Formula, Space group, Case, Theory, Remark, Result, expt.
Mg₂HgZn₅S₈, "P3m1, No. 156", "P_{S} center (site 3 of 8), substituted fraction x = 1/24", B1WC, "doubtful: the run may have ended in a false, metastable or unconverged electronic or spin state", calculated widest gap in the density of states around EF 1.746 eV; total magnetic moment per cell 0.150 μB; maximum spin magnetic moment on a single atom 0.000 μB, -
Ca₂AuO₂Br, "R3̄m, No. 166", -, GW (G0W0 from PBEsol), -, calculated widest gap in the density of states around EF 4.231 eV; calculated highest occupied to lowest unoccupied eigenvalue gap 4.231 eV, -
Zn₃N₂, "Ia3̄, No. 206", "Li_{Zn} center, substituted fraction x = 1/24", HSE06, -, calculated widest gap in the density of states around EF 0.952 eV; calculated highest occupied to lowest unoccupied eigenvalue gap 0.000 eV, "Zn3N2 (Ia-3): optical gap = 1.25 eV (film, optical transmission)"
K₂TlInO₄, "P2/m, No. 10", "Ga_{Tl} center, substituted fraction x = 1/6", r²SCAN, -, calculated widest gap in the density of states around EF 1.842 eV; calculated highest occupied to lowest unoccupied eigenvalue gap 1.842 eV, -
BaIn₂S₂Se₂, "Cccm, No. 66", "P_{S} center, substituted fraction x = 1/8", HSE03, doubtful, calculated widest gap in the density of states around EF 1.333 eV, -
Ba₃MgTaNbO₉, "P3m1, No. 156", -, GGA-PBEsol, -, calculated widest gap in the density of states around EF 3.063 eV; calculated highest occupied to lowest unoccupied eigenvalue gap 3.063 eV, -
YScN₂, "Pmm2, No. 25", "O_{N} center (site 7 of 8), substituted fraction x = 1/16", r²SCAN, -, calculated widest gap in the density of states around EF 0.457 eV; calculated highest occupied to lowest unoccupied eigenvalue gap 0.000 eV, -
Al₆PAsSb₄, "P1, No. 1", "neutral Al_{P} center, calculated in a cell of 48 atoms", LDA, -, calculated widest gap in the density of states around EF 0.535 eV; calculated highest occupied to lowest unoccupied eigenvalue gap 0.000 eV, -
LiMgBN₂, "I4̄m2, No. 119", -, GW (G0W0 from PBEsol), -, calculated widest gap in the density of states around EF 4.206 eV; calculated highest occupied to lowest unoccupied eigenvalue gap 4.206 eV, -
AgCuZnSnTe4, I-4, "Ti substituting for Sn, 1 in 4", HISS, -, calculated widest gap in the density of states around EF 1.148 eV; calculated highest occupied to lowest unoccupied eigenvalue gap 1.148 eV, -
ordered TlCl₀.₆Br₀.₄, "C2/m, No. 12", "O_{Cl} center (6-fold site), O doping level: 11.1%", LDA, "doubtful: the moment doesn't fit the electron count, so bands are partly filled on this k-mesh", calculated widest gap in the density of states around EF 1.684 eV; calculated highest occupied to lowest unoccupied eigenvalue gap 0.000 eV, -
Na2YAgI6, R3, "neutral I vacancy (3-fold site), 30-atom cell", LDA, "doubtful: the moment doesn't fit the electron count, so bands are partly filled on this k-mesh", calculated widest gap in the density of states around EF 2.599 eV; calculated highest occupied to lowest unoccupied eigenvalue gap 0.000 eV, -
K4SnO4, P-1, -, HSE06, -, calculated widest gap in the density of states around EF 3.991 eV; calculated highest occupied to lowest unoccupied eigenvalue gap 3.991 eV, -
Zn₂AlNO₂, "Cmc2₁, No. 36", "Ga_{Al} center, substituted fraction x = 1/6", GGA-PBEsol, -, calculated widest gap in the density of states around EF 1.668 eV; calculated highest occupied to lowest unoccupied eigenvalue gap 1.668 eV, -
AgAlSe₂, "R3̄m, No. 166", "neutral V_{Se} center, calculated in a cell of 28 atoms", GGA-PBEsol, -, calculated widest gap in the density of states around EF 0.588 eV; calculated highest occupied to lowest unoccupied eigenvalue gap 0.588 eV, "undoped AgAlSe2 (I-42d): band gap = 2.7 eV (powder, diffuse reflectance)"
beta-Ba₂TiO₄, -, "Fe_{Ti} center, substituted fraction x = 1/4", HSE06, -, calculated widest gap in the density of states around EF 2.473 eV; calculated highest occupied to lowest unoccupied eigenvalue gap 2.473 eV; total magnetic moment per cell 4 μB; maximum spin magnetic moment on a single atom 3.078 μB, -